{"formula": "AgBSe2", "sg": "I-42d", "xc": "EV93", "remark": "doubtful", "mh* (harmonic average over directions) [m_0]": 0.420}
{"formula": "ferroelectric LiNbO3", "sg": "R3c", "xc": "RS-DDH", "calculated Eg^dir [eV]": 5.192, "experimental value": "smallest direct gap 4.12 eV (optical absorption)"}
{"formula": "AlSiO3", "sg": "P-31m", "case": "ε_[1-100] = +2%, uniaxial", "xc": "HSE06", "calculated Eg^dir [eV]": 6.987, "mh* (harmonic average over directions) [m_0]": 0.790, "strain energy Es [meV per atom]": 4.270, "uniaxial stress (tension positive) [GPa]": 6.302}
{"formula": "C6H4Br2S", "sg": "P2_1/c", "case": "pressure: 1 GPa", "xc": "HSE06+D3", "calculated Eg [eV]": 3.51}